First-principles data

## Fr₂Np₂O₇ in C2/m, 237Np Mössbauer spectrum
r²SCAN results
isomer shift at Np nuclei (NpAl₂ standard): -52 mm/s

## ordered Ba₀.₅Sr₀.₅Rh₂Sn in P-6m2, 119Sn Mössbauer spectrum
r²SCAN results
isomer shift at Sn nuclei (CaSnO₃ or SnO₂ standard): 1.64 mm/s
QS(Sn): -1.64 mm/s
EFG V_zz (Sn): 19.7 ×10²¹ V/m²
asymmetry parameter of the electric field gradient at Sn: 0.00

## TlIn₃Br₄ in Cmmm
r²SCAN+rVV10 results
electron effective mass for density of states calculations: 0.55 m₀
N_C (300 K): 1e+19 cm⁻³
splitting between the lowest and second-lowest conduction bands: 0.00 eV
effective mass (holes): 0.29 m₀
valence band DOS mass: 0.43 m₀
hole effective density of states (Nv) at 300 K: 7.1e+18 cm⁻³

## CaRuIn₄ in Cmcm
r²SCAN results
average volume per atom: 23.4 Å³ per atom

## Ba₃LaTi₂O₉ in P-3m1
r²SCAN results
ΔE_f: -3.20 eV per atom

## urea (CH₄ON₂)
r²SCAN+rVV10 shifted to the HSE06 gap results
RI at 589 nm (polarization ⊥ c): 1.54
index of refraction for c-polarized light (589 nm): 1.64
experiment: refractive index = 1.484 (at 589 nm, in the basal plane, mineralogical optical data), refractive index = 1.603 (at 589 nm, along c, mineralogical optical data)

## Sn2GeAsP2 in Fmm2
r²SCAN results
D(E_F) with spin-orbit interaction: 0.25 per eV per atom

## Ca₂PdPt₄Si₃ in P-4m2
r²SCAN results
worst-axis ρ_0λ: 22.8 ×10⁻¹⁶ Ω m²

## Hf₂Mn in Fd-3m
r²SCAN results
incompressibility: 99 GPa

## ErSi in Cmcm
r²SCAN results
real part ε_1 of the complex permittivity for 633 nm light: 9.1
imaginary relative permittivity (2nk) at 633 nm: 13

## Ba₂PdPt₃As₄ in P-4m2
r²SCAN results
EFG V_zz (Ba): 1.10 ×10²¹ V/m²
asymmetry parameter of the electric field gradient at Ba: 0.47
Ba quadrupolar coupling magnitude: 6.27 MHz
highest Ba NQR frequency: 3.25 MHz

## Ni₈GaP₂ in P-1
r²SCAN results
P 3p PDOS per atom integrated over occupied states: 3.8
occupied P 3p band center relative to the Fermi level: -5.85 eV

## CuCNH2S2 in P212121
r²SCAN results
effective hole mass along the crystallographic c axis: 2.2 m₀
effective hole mass parallel to a: 2.5 m₀
hole mass along the b-axis: 3.6 m₀

## Fr2AgAmBr6 in Fm-3m
r²SCAN+rVV10 results
average volume per atom: 36.0 Å³ per atom

## Cs₃Ce₂BiTe₆ in C2/m
r²SCAN+rVV10 results
energy above hull (E_hull): 6 meV/atom
cohesion energy: 3.74 eV per atom
D_calc: 5.50 g/cm³
DFT+SOC formation energy: -1.333 eV per atom

## Mg₄IrGa in I4/mcm
r²SCAN results
d_NN(Ir–Ga): 2.68 angstrom
d_NN(Mg–Ir): 2.71 angstrom

## IrGeAs in P2₁/c
r²SCAN results
imaginary part of the interband dielectric function at 3 eV: 15
imaginary part of the interband dielectric function at 5 eV: 16

## Sr₃Zn₃Si in C2/m
r²SCAN results
d_NN(Zn–Si): 2.57 angstrom
first-neighbor distance r(Zn–Zn): 2.67 angstrom
d_NN(Sr–Zn): 3.18 angstrom

## ScW₂Al₄ in I4/mmm
r²SCAN results
theoretical bandgap: 0.00 eV

## beta-Ga2O3 in C2/m
r²SCAN results
energy separation between the two highest valence bands: 0.18 eV

## Cs₃Bi₂Br₆Cl₃ in P-3m1
r²SCAN+rVV10 results
Cs 5p PDOS per atom integrated over occupied states: 6.0
centre of gravity of the occupied Cs 5p states with respect to the top of the valence band: -7.05 eV
Bi 6s PDOS per atom integrated over occupied states: 2.0
centre of gravity of the occupied Bi 6s states with respect to the top of the valence band: -9.37 eV
Bi 6p PDOS per atom integrated over occupied states: 2.0
Br 4p PDOS per atom integrated over occupied states: 5.5

## NaCd₂InTe₄ in I-42m
r²SCAN+rVV10 results
ΔE_f: -0.60 eV per atom

## La2RuZn4 in P4/nmm
r²SCAN results
incompressibility: 85 GPa

## CaMgIn₂ in P4/mmm
r²SCAN results
absorption cross section per unit volume of a small sphere in water from 400 to 700 nm: 16 μm²/μm³
absorption cross section per unit volume of a small sphere in water from 700 to 1350 nm: 3.0 μm²/μm³